r2SCAN+D3(BJ) gives beryllium selenide in #129 (under uniaxial strain of -1% in the [100] direction) (remark: without LO-TO splitting) a highest phonon wavenumber at q = 0 (without LO–TO splitting) of 624 cm⁻¹. As measured, BeSe (F-43m) has a highest zone-centre phonon of 501 cm⁻¹ (film, Raman scattering).